Computed values

We ran GGA-PBE on a sheet of BiSbTe3 (+4.5% biaxial strain in its plane) and found that its computed electronic band gap is 0.42 eV.

We ran DFT-LDA on YSc2In2N5 in R3m (+2.4% biaxial strain in (0001), no Poisson relaxation) and found that its computed electronic band gap is 0.72 eV.

When Ba2SnTiO6 in Fm-3m is calculated with GW (G₀W₀@PBE), the computed electronic band gap is 4.18 eV.

When K3B2Ta2NbO12 in Amm2 is calculated with PBE0, the computed electronic band gap is 4.55 eV.

When YSc2InN4 in I-4m2 ([001] axis strained uniaxially by -2%) is calculated with DFT-LDA, the computed electronic band gap is 0.52 eV.

We ran GGA-PBE on MgCdSSe in P3m1 ((10-10) plane strained biaxially by +2.4%) and found that its computed electronic band gap is 1.14 eV.

When an atomically thin sheet of molybdenum disulfide (MoS2) (uniaxial strain of +1.5% parallel to the shortest primitive vector) is calculated with HSE, the computed electronic band gap is 2.03 eV.

When SrAl2ZrO6 in I-42m is calculated with HSE, the computed electronic band gap is 4.34 eV.

Measurements on SbI3 (R-3) at ambient pressure find a band gap of 2.2 eV. We ran HSE06@PBE on rhombohedral SbI3 in R-3 (at 8 GPa) and found that its computed electronic band gap is 2.15 eV.

When Ge5Si3 in P3m1 is calculated with HSE06@PBE, the computed electronic band gap is 0.71 eV.

Experimentally, ZrSSe (P-3m1) has a band gap of 1.46 eV (single crystal, n-type, approximate). We ran r2SCAN+rVV10 on ZrSSe in P-6m2 and found that its computed electronic band gap is 0.00 eV.

We ran GGA-PBE on W3MoGe3Si5 in P4mm (-1.2% biaxial strain in the (001) plane) and found that its computed electronic band gap is 0.00 eV.

When BaTi2SnO6 in P4/mmm is calculated with PW91, the computed electronic band gap is 0.99 eV.

When Bi4PO4Br in C2/m (on the lattice of Bi4PO4I) is calculated with HSE, the computed electronic band gap is 0.91 eV.

We ran PW91 on Zn3S2Se in C222 ([010] axis strained uniaxially by -2.4%) and found that its computed electronic band gap is 0.98 eV.

In the lab, unstrained BN (hexagonal, P63/mmc) shows a band gap of 6.4 eV (approximate). We ran DFT-LDA on h-boron nitride in P6_3/mmc ([1-100] axis strained uniaxially by -2.4%) and found that its computed electronic band gap is 3.46 eV.

When Ti7NiSi8 in Pm ((001) plane strained biaxially by -1.2%) is calculated with DFT-LDA, the computed electronic band gap is 0.00 eV.

We ran GGA-PBE on ordered Zr0.5Ti0.5Si in Pmn2_1 ((001) plane strained biaxially by -3%) and found that its computed electronic band gap is 0.00 eV.

When NaSi2N3 in Cmc21 (-2.4% uniaxial strain along [010]) is calculated with HSE, the computed electronic band gap is 5.83 eV.

Experiment gives BaTiO3 (P4mm) a band gap of 3.2 eV. When orthorhombic barium titanate is calculated with HSEsol, the computed electronic band gap is 3.77 eV.

When cubic perovskite strontium zirconate is calculated with GW (G₀W₀@PBE), the computed electronic band gap is 4.89 eV.

We ran HSE on Cu3TeS3Cl in R3m ((0001) plane strained biaxially by -1.6%) and found that its computed electronic band gap is 1.91 eV.

When unstrained AgO (P21/c) is measured, the band gap is 1.1 eV (upper end of a quoted experimental range). We ran GGA-PBE on silver(II) oxide (AgO) in P4_2/mmc ((001) plane strained biaxially by -0.8%) and found that its computed electronic band gap is 0.00 eV.

We ran PBE0@PBE on MgCdSn2O6 in R3 and found that its computed electronic band gap is 4.05 eV.

When InB5AsSb5 in Cm is calculated with r²SCAN, the computed electronic band gap is 0.00 eV.

We ran PBE+D3(BJ) on Cu2WS2Se2 in Fmm2 (at 2 GPa) and found that its computed electronic band gap is 0.95 eV.

In the lab, SnO2 (phase not stated) shows a band gap of 3.5 eV (before swift heavy ion irradiation). When anatase-type SnO2 in I41/amd is calculated with GGA-PBE, the computed electronic band gap is 1.44 eV.

Experiment gives Al2SiO5 (P-1) a band gap of 9.4 eV (kyanite, 300 K, normal-incidence specular reflectance). We ran HSE06@PBE on kyanite (Al2SiO5) in P-1 and found that its computed electronic band gap is 7.60 eV.

As measured, Cd0.5Zn0.5Se (alloy, F-43m) has a band gap of 2.1 eV (experimental value quoted from Adachi's 2009 compilation). When ordered Cd0.5Zn0.5Se in P-4m2 is calculated with GW (G₀W₀@PBE), the computed electronic band gap is 1.37 eV.

When a sheet of HfZrSn2Se8 (-1.5% biaxial strain in its plane) is calculated with revPBE, the computed electronic band gap is 0.00 eV.

When InAlO3 in P6_3/mmc is calculated with GW (G₀W₀@PBEsol), the computed electronic band gap is 4.10 eV.

When CdSnO2 in P4mm is calculated with GGA-PBEsol, the computed electronic band gap is 0.51 eV.